First-principles data

Within SG4, BaHfSn2O7 [C2] is found to have a volume of 15.8 Å³/atom.
Within DFT-PBEsol, HfTaB4 [P6/mmm] is found to have a volume of 9.3 Å³/atom.
Within DFT-r2SCAN, C40 TaGe2 is found to have a volume of 16.0 Å³/atom. As measured, it has a volume of 15.79 Å³/atom (diffraction).
BaGeO3 [P212121] was studied in DFT-HSE06, where its volume equals 17.1 Å³/atom.
Lu2MoO6 [I-42m] was studied in DFT-HSE06, where its volume equals 13.6 Å³/atom.
PdTa2S4TeSe [Cm] was studied in r²SCAN+D3(BJ), where its volume equals 21.1 Å³/atom.
SrPdIn [P-62m] was studied in DFT-r2SCAN, where its volume equals 24.9 Å³/atom.
Y3Te2Se [I4/mmm] was studied in PET-MAD-S 1.6 (machine-learned potential), where its volume equals 27.7 Å³/atom.
Mn2IrRh2PtGa2 [P-4m2] was studied in DFT-PBEsol, where its volume equals 13.7 Å³/atom.
TiPt5 [P2/m] was studied in DFT-r2SCAN, where its volume equals 15.2 Å³/atom.
Li2NiCu9 [P-3m1] was studied in AM05, where its volume equals 11.3 Å³/atom.
Ag6SnBi [P4/mmm] was studied in mBEEF, where its volume equals 19.5 Å³/atom.
Within DFT-HSE06, TaRhCu2Ni2 [Imm2] is found to have a volume of 12.3 Å³/atom.
Within DFT-PBEsol, MgZn5STe3Se2 [Pm] is found to have a volume of 25.2 Å³/atom.
Within DFT-r2SCAN, Sr2FeAuO6 [R-3] (remark: not the ground state) is found to have a volume of 12.3 Å³/atom.
Within DFT-PBEsol, MgYTl [P-62m] is found to have a volume of 24.6 Å³/atom. Experiment gives MgYTl (P-62m) a volume of 24.92 Å³/atom (diffraction).
Within EAM (force field), ZrPd5Ag2 [I4/mmm] is found to have a volume of 16.5 Å³/atom.
Within PET-OMat-S (machine-learned potential), Zn3Al3AsP2S3 [Cm] is found to have a volume of 21.0 Å³/atom.
Mg6In2Ga [Immm] was studied in DFT-PBEsol, where its volume equals 21.5 Å³/atom.
Within PET-OMat-S (machine-learned potential), La3Sb2S [P-3m1] is found to have a volume of 31.7 Å³/atom.
Within rigid-ion Morse (force field), LiNbO3-type ZnTiO3 [R3c] is found to have a volume of 10.1 Å³/atom.
Within DFT-r2SCAN, Hf4NiGe [I422] is found to have a volume of 18.5 Å³/atom.
MgSc3In [Cmcm] was studied in PET-OMat-S (machine-learned potential), where its volume equals 23.2 Å³/atom.
Within MACE-MPA-0 (machine-learned potential), Ba3Sr3Sn2O2 [R-3m] is found to have a volume of 30.3 Å³/atom.
MgV2O6 [C2/c] was studied in DFT-HSE06, where its volume equals 13.6 Å³/atom. Experimentally, MgV2O6 (C2/m) has a volume of 11.28 Å³/atom (diffraction).
Within PET-OMAD-S (machine-learned potential), AgCu6 [Immm] is found to have a volume of 12.1 Å³/atom.
D1a TiCu4 was studied in DFT-PBEsol, where its volume equals 12.1 Å³/atom.
Within DFT-r2SCAN, Ni3PtSi4 [Pm] is found to have a volume of 12.7 Å³/atom.
AgZnGaSe3 [Cm] was studied in SevenNet-0 (machine-learned potential), where its volume equals 25.2 Å³/atom.
Within HISS, FeCo4Pt6Cu [Pmm2] (remark: doubtful: the cell isn't fully relaxed) is found to have a volume of 14.1 Å³/atom.
ZnGeTe [P3m1] was studied in MACE-MPA-0 (machine-learned potential), where its volume equals 23.7 Å³/atom.
Within DFT-PBEsol, Y2Pd2Cu3 [C2/m] is found to have a volume of 17.1 Å³/atom.